First-principles data

hexagonal AlBNP [P-6m2, no. 187] by PBE+D3 (remark: without LO-TO splitting) → highest Γ-point phonon frequency 1025 cm^-1
C [Fd-3m], +1% biaxial strain in the (111) plane, other dimensions held by DFT (PBEsol) → E(ε) − E(0) 4.255 meV per atom, ⟨σ∥⟩ (tension positive) 12.26 GPa
rhombohedral O6TeZn3 [R3, no. 146], -1.2% biaxial strain in the (0001) plane by SevenNet-l3i5 (machine-learned potential) → volume 11.1 Å³/atom; vs experiment: unstrained O6TeZn3 (C2/c): volume 11.32 Å³/atom (293 K, diffraction)
tetragonal Co8Nb3Ti [P-4m2, no. 115] by DFT (PBE) → E_f -0.17 eV atom⁻¹
trigonal HfS5SeTa2 [P3m1, no. 156] by r2SCAN+rVV10 → computed band-gap energy 0.00 eV
Hf3Nb3C2N4 [Cm] by r2SCAN meta-GGA → mass per unit volume 10.89 g/cm3, average nearest-neighbor distance 2.222 Å, lattice constant a 16.49 Å, cell length b 3.178 Å, lattice parameter c 5.518 Å, conventional unit-cell parameter β 109.4 °
tetragonal ordered Hf0.2Zr0.8N [I4/m, no. 87], -0.5% uniaxial strain along [001] by PET-MAD-S 1.6 (machine-learned potential) → E(ε) − E(0) 0.462 meV per atom, uniaxial stress (+ tensile, − compressive) -2.432 GPa
B3 AgCl by DFT (PBEsol) → mass per unit volume 4.676 g/cm3, average nearest-neighbor distance 2.547 Å, lattice constant a 5.883 Å, shortest interatomic distance involving Ag 2.547 Å; vs experiment: AgCl (face centered cubic, Fm-3m): density 5.56 g/cm³
hexagonal AlLiO2 [P63/mmc, no. 194] by r2SCAN meta-GGA → energy difference ΔE with respect to the P3m1 phase -33.30 meV per atom
orthorhombic AlO4ScZn [Imma, no. 74] by DFT (PBEsol) (remark: without LO-TO splitting) → highest Γ-point phonon frequency 677 cm^-1
monoclinic ordered Sn0.125Si0.875C [Pm, no. 6] by r2SCAN meta-GGA → computed minimum direct band gap 1.932 eV
tetragonal AgInTe4Zn2 [I-42m, no. 121] by DFT (PBEsol) → computed minimum direct band gap 0.554 eV